Calculated properties

Crystal  Symmetry  Method  Remark  Formation energy [eV/atom]  experimental value
tetragonal WCrO6  P4/n  PBE  -  -1.78  -
tetragonal Ti2CoCu  P4mm  PBEsol  -  -0.14  -
tetragonal MnFe2PtNi8  P4mm  PBE  -  -0.12  -
In2FeF4  I4/mmm  r2SCAN  -  -1.92  -
HfTiO4  Pmn21  PBE  -  -3.19  HfTiO4 (orthorhombic alpha-PbO2 type, disordered, Pbcn): formation enthalpy = -2034 kJ/mol (powder, 298 K, oxide-melt solution calorimetry with tabulated oxide enthalpies)
monoclinic PbMoS2Se2  Cm  PBE  doubtful: it includes the strain energy of another functional's geometry  -0.25  -
cubic Hf3GeO8  Pm-3m  PBEsol  -  -2.90  -
orthorhombic Fe6CoPt  Amm2  SCAN  doubtful: it includes the strain energy of another functional's geometry  -0.23  -
monoclinic Ge2SnN4  P2_1/m  r2SCAN  doubtful: it includes the strain energy of another functional's geometry  -0.03  -
tetragonal RuCoSi4  P4/mmm  r2SCAN  doubtful: it includes the strain energy of another functional's geometry  -0.34  -
Ta2VSi6  C222  PBE  -  -0.44  -
Ni2CuSn  Fm-3m  LDA  doubtful: it includes the strain energy of another functional's geometry  -0.14  -
trigonal HfSiC2  P3m1  PBE  -  -0.15  -
rhombohedral BiSbSTe2  R3m  LDA  -  -0.25  -
trigonal Sn2Si3C5  P3m1  optB88-vdW  -  0.38  -
monoclinic ZrTi3Si3Ge  Pm  MACE-MPA-0 (machine-learned potential)  -  -0.74  -
TlAlPAs  R3m  r2SCAN  -  -0.23  -
rhombohedral GaAlNP  R3m  PBE  -  -0.38  -
monoclinic WMoSe4  Cc  PET-OMat-S (machine-learned potential)  doubtful: it includes the strain energy of another functional's geometry  -0.60  -
monoclinic Ge3Si3N8  Pm  PET-OMat-S (machine-learned potential)  -  -0.60  -
wurtzite aluminum antimonide  P6_3mc  PBEsol  -  -0.12  AlSb (zincblende, F-43m): formation enthalpy = -50.2 kJ/mol (300 K)
tetragonal IrCoAl2  P4/mmm  MACE-MPA-0 (machine-learned potential)  -  -0.77  -
tetragonal BNbO4  I4_1/amd  LDA  -  -3.16  -
monoclinic MoRuSe2Te2  P2/m  PBE  -  -0.23  -
tetragonal Ge4Sn  I-4m2  PET-MAD-S 1.6 (machine-learned potential)  -  0.03  -
trigonal Mn17Ag3Sn3Sb3  P31m  PBE  -  0.28  -
L12 Fe3Pt  -  r2SCAN+rVV10  doubtful: it includes the strain energy of another functional's geometry  -0.13  -
monoclinic CaZn5O6  Cm  MACE-MPA-0 (machine-learned potential)  -  -1.77  -
orthorhombic HfSi2O6  C222  RPBE  doubtful: it includes the strain energy of another functional's geometry  -2.70  -
rock-salt ZrC  Fm-3m  PBEsol  -  -0.93  formation enthalpy = -196.65 kJ/mol (298 K)
trigonal VZr3SSe7  P3m1  PBE+D3(BJ)  -  -1.18  -
rhombohedral Ru3Cu3Al2  R-3m  PET-OMat-S (machine-learned potential)  -  -0.09  -